According to r2SCAN, GaV₄Nb [Cmmm, no. 65] has an atomic volume of 14.6 Å³ per atom.
According to r2SCAN, InAl2CrS6 [C2/c] has an atomic volume of 20.2 Å³ per atom.
According to r2SCAN, Al₅NiHf [P4/mmm, no. 123] has an atomic volume of 15.9 Å³ per atom.
At the r²SCAN+rVV10 level, C₂₂H₃₀N₁₂O₈Zn [P1̄, no. 2] shows an atomic volume of 8.8 Å³ per atom.
According to r2SCAN, Sc4Co3Al16 [P4/mmm] has an atomic volume of 16.2 Å³ per atom.
According to r²SCAN+rVV10, NaSrAuSe2 [P2/c] has an atomic volume of 26.9 Å³ per atom.
At the r2SCAN level, CeRb₂Te₃O₁₂ [R3̄m, no. 166] shows an atomic volume of 16.2 Å³ per atom.
At the r2SCAN level, CuYBaS₃ [P2₁/m, no. 11] shows an atomic volume of 24.3 Å³ per atom.
According to r2SCAN, LiAlP4O12 [Pbcn] has an atomic volume of 12.8 Å³ per atom.
At the r²SCAN+rVV10 level, Ba₄AsSe₃ [I4/mmm, no. 139] shows an atomic volume of 36.3 Å³ per atom.
According to r2SCAN, Ti₂O(PO₄)₂·2H₂O [P1̄, no. 2] has an atomic volume of 11.1 Å³ per atom. Experimentally, Ti2O(PO4)2·2H2O (P-1) has a volume of 10.96 Å³/atom (diffraction).
At the r2SCAN level, CaAg2Au9 [R-3m] shows an atomic volume of 19.8 Å³ per atom.
At the r2SCAN level, GaAgMg [P6̄2m, no. 189] shows an atomic volume of 17.7 Å³ per atom.
According to r2SCAN, Hf2FeNi [P4/mmm] has an atomic volume of 15.8 Å³ per atom.
At the r²SCAN+rVV10 level, hexagonal AmI₃ shows an atomic volume of 43.8 Å³ per atom.
According to r2SCAN, Rh2CoSb [I4/mmm] has an atomic volume of 14.6 Å³ per atom.
At the r2SCAN level, La2Pd3AuSi4 [P-4m2] shows an atomic volume of 18.6 Å³ per atom.
At the r2SCAN level, Ga₅Pd₅La₂ [Pmmm, no. 47] shows an atomic volume of 18.4 Å³ per atom.
According to r²SCAN+U, Sr3CaNi2W2O12 [P1] has an atomic volume of 12.1 Å³ per atom.
At the r²SCAN+rVV10 level, Au₂RbCsSe₂ [Amm2, no. 38] shows an atomic volume of 33.2 Å³ per atom.
According to r²SCAN+rVV10, C₂H₉Ag₂N₂S₃Sb [Pc, no. 7] has an atomic volume of 12.3 Å³ per atom. In the lab, C2H9Ag2N2S3Sb (Pc) shows a volume of 12.54 Å³/atom (293 K, diffraction).
According to r2SCAN, In₁₄Pt₁₁Ce₆ [C2/m, no. 12] has an atomic volume of 21.7 Å³ per atom.
According to r2SCAN, Mn₃GeC [Pm3̄m, no. 221] has an atomic volume of 12.8 Å³ per atom. In the lab, Mn3GeC (I4/mcm) shows a volume of 11.68 Å³/atom (diffraction).
At the r²SCAN+rVV10 level, Ag₃La₄Sb₈ [I4̄2m, no. 121] shows an atomic volume of 27.7 Å³ per atom.
According to r2SCAN, Ag₄Ca₂Ba [Immm, no. 71] has an atomic volume of 28.1 Å³ per atom.
At the r2SCAN level, GaIn₂F₆ [C2/m, no. 12] shows an atomic volume of 14.4 Å³ per atom.
At the r2SCAN level, Ag₃RuSc₂ [P4/mmm, no. 123] shows an atomic volume of 17.8 Å³ per atom.
At the r2SCAN level, IrNi₃ [Imm2, no. 44] shows an atomic volume of 11.7 Å³ per atom.
At the r2SCAN level, ZnEuB₅O₁₀ [P2₁/c, no. 14] shows an atomic volume of 9.1 Å³ per atom. As measured, ZnEuB5O10 (P21/c) has a volume of 9.04 Å³/atom (293 K, diffraction).
According to r2SCAN, Ru₅VTa₆ [Cmmm, no. 65] has an atomic volume of 15.6 Å³ per atom.
At the r2SCAN level, IrZnMg₂O₆ [R3, no. 146] shows an atomic volume of 10.5 Å³ per atom.
According to r2SCAN, La2Si [Pnma] has an atomic volume of 30.3 Å³ per atom.